Crystal; Symmetry; System; Functional; Remark; Result; measured
magnesium silicon nitride (MgSiN2); No. 8; -; DSH; -; theoretical band gap 4.68 eV; MgSiN2 (wurtzite-type superstructure, orthorhombic, Pna21): band gap = 5.6 eV (powder, X-ray absorption and emission spectroscopy)
Ti2Pt2CuPdAu2; No. 115; 2 + 2 superlattice; r2SCAN; -; density of states within about 0.4 eV of the Fermi level 0.577 states/eV per atom; -
Eu4As2O; No. 139; -; PBEsol+U; -; magnetic moment 4.00 μB/atom; -
sodium metagermanate (Na2GeO3); No. 36; -; PBEsol; -; formation energy -1.82 eV/atom; -
ZrMoMgC; No. 186; -; HSE12; -; theoretical band gap 0.00 eV; -
YTaN2; No. 194; -; LDA; -; density of states within about 0.4 eV of the Fermi level 0.053 states/eV per atom; -
SrAuP; No. 119; -; HSE06; -; theoretical band gap 0.00 eV; -
LaAlTeSe; Pm; 1 + 1 superlattice; RPA@r²SCAN; -; formation energy -1.33 eV/atom; -
CoNiCuSn; No. 6; 2 + 2 superlattice; r2SCAN; doubtful: it includes the strain energy of another functional's geometry; formation energy 0.05 eV/atom; -
Ba4CuAuAs2; No. 123; 1 + 1 superlattice; mTASK; -; hole mass (harmonic mean over directions) 0.237 m_e; -
Cu3Ru3Ir2; No. 164; 2 + 2 superlattice; PBEsol; -; formation energy 0.11 eV/atom; -
Sc2Zr3Ti3P4; Pmn21; 2 + 2 superlattice; PBEsol; -; formation energy -1.13 eV/atom; -
BaSrNi2Zn2Si2Ge2; No. 21; 1 + 1 superlattice; r²SCAN+rVV10; -; theoretical band gap 0.00 eV; -
3R-silver indium oxide; -; -; r2SCAN; doubtful; hole mass (harmonic mean over directions) 1.195 m_e; -
ZrPdPtSi2; No. 119; -; PBEsol; -; "reflectance at 589 nm 51.51 %; refractive index at 589 nm 3.059; extinction coefficient at 589 nm 2.960; refractive index at 193 nm 1.788; extinction coefficient at 193 nm 2.146"; -
Zr2CuAsP; No. 156; 2 + 2 superlattice; HSE06; -; formation energy -1.04 eV/atom; -